Simulation summary

compound, space group, case, method, remark, result, experiment
CoGa3 intermetallic, #136, "-1.5% uniaxial strain along [001], other dimensions held", r²SCAN, "doubtful: the average over energy may be far from the value at the Fermi level itself, and can even change the other way", density of states N(E) averaged over approximately EF ± 0.4 eV 0.292 states/eV per atom, -
molybdenum nickel phosphide MoNiP, #189, -, GGA-PBE, -, density of states N(E) averaged over approximately EF ± 0.2 eV 0.750 states/eV per atom, -
AuSbV2O7, #5, +3% biaxial strain in the (001) plane, LDA+U, -, computed energy gap 2.10 eV, -
ordered Si0.625Ge0.375, #215, -3% biaxial strain in the (110) plane, GFN1-xTB (tight binding), -, V/N 22.0 Å³/atom, -
Rb2Fe3GeF12, #12, -, PBE+U, -, magnetic moment 0.22 μ_B/atom, -
Ge2Si, #12, -, B3PW91, -, computed energy gap 1.46 eV, -
YSi2NbO8, #82, -, mBJ, -, orientationally averaged effective hole mass (harmonic average) 1.843 m_e, -
ordered Sn0.25Si0.25Ge0.5, #160, -1% biaxial strain in the (10-10) plane, GGA-PBEsol, -, c-axis length 20.06 angstrom; volumetric mass density 4.949 g/cc; average nearest-neighbour interatomic distance 2.451 angstrom; shortest center-to-vertex distance in the Ge coordination polyhedron 2.381 angstrom; d_max from Ge to its first coordination shell 2.625 angstrom; εzz (z normal to the (10-10) plane) 0.654 %, -
Ge2BiSb3Te8, #8, at 1.5 GPa, GGA-PBE, -, computed energy gap 0.00 eV, -
rutile-type SiO2, -, -, HSE06@PBE, -, computed energy gap 7.85 eV, "optical gap = 8.75 eV (single crystal, 290 K, optical absorption threshold)"
Cs4SeS4, #215, +3% biaxial strain in the (111) plane, GGA-PBEsol, -, frequency of the lowest Γ-point optical mode (negative values denote imaginary frequencies) 24.36 cm⁻¹; average high-frequency dielectric constant 4.289; mean long-wavelength refractive index 2.071, -
AlGaNAs, #8, Cm order with 56% unlike pairs, r²SCAN, -, volumetric mass density 4.738 g/cc; average nearest-neighbour interatomic distance 2.076 angstrom; lattice parameter a 12.31 angstrom; length of lattice vector b 7.074 angstrom; c-axis length 6.325 angstrom; β angle of the conventional unit cell 109.1 degrees, -